## Pb2Nb2O3(SeO3)4 (space group No. 15), structure relaxed at the r²SCAN level
r²SCAN with independent particles and HSE06's gap, where absorption reaches 1 per μm results
computed Eg,opt: 3.90 eV
observed: Pb2Nb2O3(SeO3)4 (monoclinic): band gap 3.15 eV

## PrLuSe3 (space group No. 63), geometry from r2SCAN plus rVV10 nonlocal correlation
r²SCAN+rVV10 with independent particles and HSE06's gap, where absorption reaches 1 per μm results
remark: by direct transitions alone, 1.06 eV above the indirect gap; 4f levels left out
computed Eg,opt: 2.13 eV
observed: optical gap 1.56 eV (at an unstated temperature, by diffuse reflectance)

## K2CuGa3Se6 (space group C2/c), on the r2SCAN+rVV10 structure
r²SCAN+rVV10 with independent particles and HSE06's gap, where absorption reaches 1 per μm results
computed Eg,opt: 2.47 eV

## Ba4Ge3S9Cl2 (space group No. 173), geometry from r2SCAN plus rVV10 nonlocal correlation
r²SCAN+rVV10 with independent particles and HSE06's gap, where absorption reaches 1 per μm results
computed Eg,opt: 3.86 eV
observed: band gap 2.91 eV (hexagonal)